According to DFT-LDA, a free-standing 2D crystal of Y₂Se₂Te has an average nearest-neighbor distance ⟨dNN⟩ of 2.840 Å, a vertical height h between the lowest and highest atoms of 6.589 Å, a lattice parameter along the a axis of 4.102 Å and an average Y-site bond length (6 nearest neighbors) of 2.889 Å.
At the r2SCAN meta-GGA level, titanium orthosilicate in P2 (at a pressure of 5 GPa) shows an average volume per atom of 13.7 Å³/atom.
At the DFT (PBE) level, MgCu₂O₃ in P3m1 shows a density of 4.642 g/cm^3, an average nearest-neighbor distance ⟨dNN⟩ of 1.961 Å, a lattice parameter along the a axis of 3.244 Å, a cell length c of 15.65 Å and an average Cu-site bond length (4 nearest neighbors) of 1.980 Å.
According to DFT (PBE), Cs₂Cd₂Cl₃I₃ in P4̄m2 has a CBM effective mass of 0.15 m0.
At the DFT (PBE) level, BaSr₃Pb₄ in Cm (+1% (001) biaxial strain) shows a maximum first-shell bond length around lead of 3.863 Å and a strain perpendicular to the (001) plane of -0.562 %.
According to SevenNet-l3i5 (machine-learned potential), NaLiNb₂O₆ in R3 has a formation enthalpy of -2.44 eV/atom.
According to DFT (PBE), RuPbS₄ in Cmmm (at a pressure of 2.5 GPa) has a density of states N(E) averaged over approximately EF ± 0.2 eV of 1.009 states/eV per atom.
According to PET-OMat-S (machine-learned potential), Mo₃B in Cmcm has a bulk modulus B of 264 GPa.
According to r2SCAN meta-GGA, InBN₂ in P3m1 (remark: without LO-TO splitting) has a highest phonon wavenumber at q = 0 (without LO–TO splitting) of 1148 1/cm.
At the r2SCAN meta-GGA level, InAlSb₂ in P3m1 (cell parameters taken from GaAlSb₂) shows a calculated Eg (direct) of 0.948 eV.
According to PET-OMat-S (machine-learned potential), Pb₃STe₂ in I4/mmm (-0.8% (001) biaxial strain) has a strain energy per atom of 1.417 meV/atom and an avg. in-plane stress (+ = tension) of -0.883 GPa.
According to DFT-LDA, TaNbO5 in Pm (remark: doubtful) has a CBM effective mass of 0.70 m0.
At the DFT (PBEsol) level, alpha-LiMgP shows a calculated Eg (direct) of 2.435 eV.
At the r2SCAN meta-GGA level, BaFe₂HfO₆ in R32 (remark: not the ground state) shows a net magnetic moment μ of 1.00 Bohr magnetons per atom.
According to HSEsol, Ge₂Sb₂S₅ in P3̄m1 has a calculated Eg of 0.65 eV.
According to HSEsol, InGaAsSb in P3m1 (+4.5% shear, axes [0001] and [11̄00]) has a calculated Eg of 0.29 eV.
As measured, Zr3Si (P42/n) has a formation enthalpy of -52 kcal/mol (single crystal, 298.15 K). At the r2SCAN+SOC level, Zr₃Si in P4₂/n (remark: doubtful: it includes the strain energy of another functional's geometry) shows a formation enthalpy of -0.61 eV/atom.
According to DFT-LDA, Co4Ni3Cu in Pmmm (at 4 GPa) has a lattice parameter along the a axis of 3.383 Å, a b lattice parameter of 3.492 Å, a cell length c of 6.769 Å, a density of 9.870 g/cm^3, an average nearest-neighbor distance ⟨dNN⟩ of 2.385 Å and a shortest Cu–neighbor distance in the first coordination shell of 2.413 Å.
Experiment gives FeCoNi (alloy, Fm-3m) a bulk modulus of 177 GPa (from single-crystal sound velocities). According to EAM (force field), FeCoNi in P3m1 has a bulk modulus B of 156 GPa.
At the PET-OMAD-S (machine-learned potential) level, Hg5SeTe4 in R3m shows a G_Hill of 11.38 GPa, a modulus of elasticity (Hill average) of 31.33 GPa, an elastic tensor component C11 of 62.37 GPa, an elastic tensor component C12 of 34.43 GPa, an elastic tensor component C13 of 29.51 GPa and an elastic tensor component C33 of 67.49 GPa.
At the DFT (PBEsol) level, InAl₇N₈ in Cmmm (remark: doubtful) shows a mh* (harmonic average over directions) of 0.733 m0.
According to rigid-ion Morse (force field), SnSiO4 in Pnc2 has a bulk modulus B of 175 GPa.
According to WC, a free-standing 2D crystal of MnSb₂Se₂Te₂ has an electron affinity of 4.61 eV.
According to r2SCAN meta-GGA, ZnIn₂SiO₆ in R3̄ has a calculated Eg of 2.16 eV.